Calculated properties

Al5 V2 (P4/mbm), under uniaxial strain of +1% in the [100] direction by LDA → electronic density of states near the Fermi level (within about 0.4 eV) 0.613 states/eV per atom
Cd3 Li1 Mg2 O8 (R3m), fixed LiMg$_2$Mn$_3$O$_8$ cell by LAK → electronic density of states near the Fermi level (within about 0.4 eV) 0.666 states/eV per atom
C7 Ge1 Si8 (P3m1) by rev-vdW-DF2 → electronic density of states near the Fermi level (within about 0.4 eV) 0.109 states/eV per atom
Bi2 O10 Sb1 Ta1 (P4mm), under an applied pressure of 3 GPa by PBEsol → electronic density of states near the Fermi level (within about 0.4 eV) 0.200 states/eV per atom
Ta5Ge3 (I4/mcm), +3.6% biaxial strain in the (001) plane by PBEsol → electronic density of states near the Fermi level (within about 0.4 eV) 0.412 states/eV per atom, strain energy 46.77 meV/atom, mean in-plane stress (negative in compression) 12.13 GPa
Co3Ag2Cu (P3m1), -1.6% biaxial strain in the (0001) plane by PBE → electronic density of states near the Fermi level (within about 0.4 eV) 0.782 states/eV per atom, spin polarization near E$_F$ -58.35 %, largest atomic spin magnetic moment 1.729 μB, strain energy 6.685 meV/atom, mean in-plane stress (negative in compression) -5.277 GPa
Ag1 Co1 Ga1 (P3m1), FM by PBEsol → electronic density of states near the Fermi level (within about 0.4 eV) 0.818 states/eV per atom, spin polarization near E$_F$ -48.71 %, largest atomic spin magnetic moment 1.170 μB
TiMoP (Pmn21), +2.4% biaxial strain in the (001) plane, other dimensions held by optB86b-vdW → electronic density of states near the Fermi level (within about 0.4 eV) 0.610 states/eV per atom
NbW3S8 (P-6m2), -2% biaxial strain in the (0001) plane by PBE+D3(BJ) → electronic density of states near the Fermi level (within about 0.4 eV) 0.192 states/eV per atom, strain energy 13.45 meV/atom, mean in-plane stress (negative in compression) -6.155 GPa
ordered Hf$_{0.5}$Ti$_{0.5}$WSi$_2$ (Pm) by r2SCAN → electronic density of states near the Fermi level (within about 0.4 eV) 0.524 states/eV per atom
Ge2 Pb1 (P$\bar{6}$m2), fixed SnGe$_2$ cell by PBE → electronic density of states near the Fermi level (within about 0.4 eV) 0.201 states/eV per atom
Ru2Cl3Br3 (Pm), -0.5% biaxial strain in the (001) plane by PBE+D3(BJ) (remark: doubtful) → electronic density of states near the Fermi level (within about 0.4 eV) 0.572 states/eV per atom
C3 N5 Nb6 Zr2 (P3m1), +3% (0001) biaxial strain, out-of-plane dimension fixed by PBE → electronic density of states near the Fermi level (within about 0.4 eV) 0.562 states/eV per atom, mean in-plane stress (negative in compression) 14.33 GPa
Hf1 Nb3 O8 (Cm) by revPBE (remark: doubtful) → electronic density of states near the Fermi level (within about 0.4 eV) 0.392 states/eV per atom
Ag3 In1 O2 (Cmme) by LDA+U → electronic density of states near the Fermi level (within about 0.4 eV) 0.151 states/eV per atom
As4 O1 Se1 (Pc), under an applied pressure of 3 GPa by r²SCAN+D3(BJ) → electronic density of states near the Fermi level (within about 0.4 eV) 0.292 states/eV per atom
Mg14 Na1 Nb1 (P$\bar{6}$m2) by r2SCAN → electronic density of states near the Fermi level (within about 0.4 eV) 0.503 states/eV per atom
Ag1 Al12 Cu1 Ir2 (P3m1), under an applied pressure of 5 GPa by WC → electronic density of states near the Fermi level (within about 0.4 eV) 0.344 states/eV per atom
Co1 Ni3 Si8 (C2/m), biaxial ε$_∥$ = +1.5%, (010) plane by PW91 → electronic density of states near the Fermi level (within about 0.4 eV) 0.232 states/eV per atom
Hf1 Mo3 N6 W2 (P$\bar{3}$m1), biaxial ε$_∥$ = +1.5%, (11$\bar{2}$0) plane by PBEsol → electronic density of states near the Fermi level (within about 0.4 eV) 0.412 states/eV per atom, strain energy 10.35 meV/atom, mean in-plane stress (negative in compression) 10.94 GPa
O4 Ti1 V1 (P2$_1$/c) by WC → electronic density of states near the Fermi level (within about 0.4 eV) 0.427 states/eV per atom, spin polarization near E$_F$ 89.77 %, largest atomic spin magnetic moment 0.918 μB
Si2 Ta1 Ti3 Zn2 (Fmm2) by PBE → electronic density of states near the Fermi level (within about 0.4 eV) 0.654 states/eV per atom
pyrite-type platinum diantimonide (Pa$\bar{3}$) by LDA → electronic density of states near the Fermi level (within about 0.4 eV) 0.191 states/eV per atom
Hf2 Nb1 O8 Zr1 (Pmm2) by PBE (remark: doubtful) → electronic density of states near the Fermi level (within about 0.4 eV) 0.254 states/eV per atom
ZrNb5CN5 (P4mm), +0.8% uniaxial strain along [001] by PBEsol → electronic density of states near the Fermi level (within about 0.4 eV) 0.451 states/eV per atom, stress along the uniaxial loading direction (positive for tension) 3.992 GPa
Si7C9 (Pmm2), at 2 GPa by r²SCAN+rVV10 → electronic density of states near the Fermi level (within about 0.4 eV) 0.048 states/eV per atom
Hf3 N2 Ru1 (Cc) by PBE → electronic density of states near the Fermi level (within about 0.4 eV) 0.531 states/eV per atom
Co2FeAl (Cmmm) by PBE → electronic density of states near the Fermi level (within about 0.4 eV) 0.508 states/eV per atom, spin polarization near E$_F$ -3.16 %, largest atomic spin magnetic moment 2.689 μB; vs expt.: CoFe0.5Al0.5 (Pm-3m): ordered moment 2.68 μB (film, 10 nm, for Fe, 300 K, XMCD sum rules)
WTi3O8 (C2/m) by LDA → electronic density of states near the Fermi level (within about 0.4 eV) 0.545 states/eV per atom, largest atomic spin magnetic moment 0.000 μB
Hf1 Si4 Ta3 (Pmma), under an applied pressure of 1.5 GPa by PW91 → electronic density of states near the Fermi level (within about 0.4 eV) 0.390 states/eV per atom
ordered W$_{0.5}$Mo$_{0.5}$GeSi (Cm), biaxial ε$_∥$ = -2%, (001) plane by PBEsol → electronic density of states near the Fermi level (within about 0.4 eV) 0.158 states/eV per atom, strain energy 19.85 meV/atom, mean in-plane stress (negative in compression) -11.69 GPa
Hf5TaN6 (Amm2), -0.8% biaxial strain in the (001) plane by PBE → electronic density of states near the Fermi level (within about 0.4 eV) 0.275 states/eV per atom, strain energy 2.918 meV/atom, mean in-plane stress (negative in compression) -4.975 GPa